DFT results

* Ag2Al2SeS3 [C2, no. 5]: HSE06 calculated direct gap E_g^dir 2.95 eV
* HgBeTe2 [I-42d, no. 122]: HSE06 calculated direct gap E_g^dir 1.83 eV
* BiTiO3Br [C2/m, no. 12]: HSE06 calculated direct gap E_g^dir 3.64 eV, mass per unit volume 5.91 g/cm³, decomposition energy (negative if stable) 27 meV per atom
* Zn3Ta2O8 [C2/c]: HSE06 calculated direct gap E_g^dir 5.45 eV, calculated energy gap including spin-orbit interaction 5.45 eV; vs experimental value: band gap 4.5 eV (powder, UV-Vis diffuse reflectance)